TiB (Pnma) / vdW-DF2 / net moment 0.00 μB/atom
D03 trimanganese silicide / HSE06 / net moment 0.93 μB/atom
B2 titanium nickelide / MS2 (remark: in its own antiferromagnetic order) / net moment 0.00 μB/atom
cubic chromium monosilicide (P2_13) / HSEsol / net moment 0.26 μB/atom
corundum-type divanadium trioxide (R-3c) / r2SCAN+rVV10 (remark: in its own antiferromagnetic order) / net moment 0.00 μB/atom
orthorhombic Sr2(VO)3(SeO3)5 (Pnma) / HSE06 (remark: in its own antiferromagnetic order) / net moment 0.00 μB/atom
cubic trivanadium silicide / PBE / net moment 0.00 μB/atom
linnaeite (cobalt(II,III) sulfide) / revPBE (remark: in its own antiferromagnetic order) / net moment 0.00 μB/atom
CaTi2O4-type magnesium chromite / RPBE (remark: in its own antiferromagnetic order) / net moment 0.00 μB/atom
orthorhombic CePt (Cmcm) / revTPSS / net moment 0.33 μB/atom
Fe2CoGa (F-43m) / LDA / net moment 1.18 μB/atom; vs experiment: Fe2CoGa (L2_1, Fm-3m): saturation moment per atom 1.27 μB
cubic Ru2MnGe (Fm-3m) / optB86b-vdW (remark: in its own antiferromagnetic order) / net moment 0.00 μB/atom
tetragonal Cr5Si3 / rVV10 / net moment 0.00 μB/atom
cubic GdPd3 (Pm-3m) / r2SCAN+D4 (remark: in its own antiferromagnetic order) / net moment 0.00 μB/atom; vs experiment: saturation moment per atom 1.75 μB (cubic AuCu3 type, 1.8 K, isothermal magnetisation)
tetragonal Li2EuGeS4 (I-42m) / vdW-DF2 / net moment 0.87 μB/atom
berthierite (FeSb2S4) (Pnma) / MS2 / net moment 0.00 μB/atom
spinel cadmium dichromium tetraoxide / vdW-DF3-opt2 (remark: in its own antiferromagnetic order) / net moment 0.00 μB/atom
L21 Ni2ZrAl / r2SCANh / net moment 0.23 μB/atom
tetragonal Sc2Co (I4/mcm) / rVV10 / net moment 0.00 μB/atom
cubic Ni2TiAl (Fm-3m) / rev-vdW-DF2 / net moment 0.00 μB/atom
iridium / r2SCANh / net moment 0.00 μB/atom
CaCu5-type lanthanum pentanickel / r2SCAN+D4 / net moment 0.29 μB/atom
monoclinic Gd(NO3)(OH)2 (P2_1) / revPBE+D3 (remark: in its own antiferromagnetic order) / net moment 0.00 μB/atom
alpha-lithium iron(II) phosphate / HSE06 (remark: in its own antiferromagnetic order) / net moment 0.00 μB/atom; vs experiment: saturation moment per atom 0.6286 μB (orthorhombic olivine, single crystal, in a saturating field, 5 K, pulsed-field magnetization)